Simulation summary

BeCdSSe [Pmm2]; PBEsol; mean atomic volume: 20 Å^3/atom
AgHg2AlTe4 [I-42m, #121]; r²SCAN; mean atomic volume: 33 Å^3/atom
ordered Ba0.75Ca0.25Te [Cmmm, #65], biaxially strained by -2% in the (001) plane; mBEEF; E_strain: 6.690 meV/atom; average in-plane normal stress (+ tensile, − compressive): -1.275 GPa
ordered V2CS0.5Se0.5 [P-6m2, #187]; r²SCAN; electronic density of states near the Fermi level (within about 0.2 eV): 0.629 states/eV per atom
LaBr2 [R3m, #160], +2.4% equibiaxial strain in (0001), other strain components zero; HSE06+D3(BJ) (remark: without LO-TO splitting); highest optical phonon frequency at Γ: 183 cm-1
La2PtTe [R-3m]; HSE03 (remark: without LO-TO splitting); highest optical phonon frequency at Γ: 141 cm-1
Sc3Au2Rh [P4/mmm, #123]; PBEsol; bulk elastic modulus: 127 GPa
Al2Ge4O11 [P-1, #2], same cell size and shape as Al2Si4O11; r2SCAN+D3(BJ) (remark: without LO-TO splitting); highest optical phonon frequency at Γ: 1114 cm-1
LuHTeSe [Pm, #6], same cell size and shape as YHTeSe; rVV10 (remark: without LO-TO splitting); highest optical phonon frequency at Γ: 2243 cm-1
NaGaS2 [P-3m1, #164]; WC; E_f: -1.0 eV atom⁻¹
Rb2LaScS4 [P-3m1]; PET-MAD-S 1.6 (machine-learned potential); bulk elastic modulus: 44 GPa
B5N4P [I-4, #82], +2.4% uniaxial strain parallel to [001]; HSE06; calculated electronic band gap: 4.1 eV
PdIn [Pm-3m]; GAM; calculated electronic band gap: 0.0 eV [experiment: band gap = 0 eV (B2, a metal, no gap)]
AuLi2Zn [F-43m, #216]; optB86b-vdW; E_f: -0.4 eV atom⁻¹
Al5C3N [P63mc, #186], biaxially strained by +3% in the (10-10) plane; PET-MAD-S 1.6 (machine-learned potential); mean atomic volume: 12 Å^3/atom [experiment: unstrained Al5C3N (P63mc): volume = 11.22 Å³/atom (diffraction)]
Al3Ni2 [Immm, #71], biaxially strained by -1% in the (100) plane; r²SCAN; distance from aluminum to the furthest atom in its first coordination sphere: 3.037 Å; relative change in the (100) interplanar spacing: 0.951 %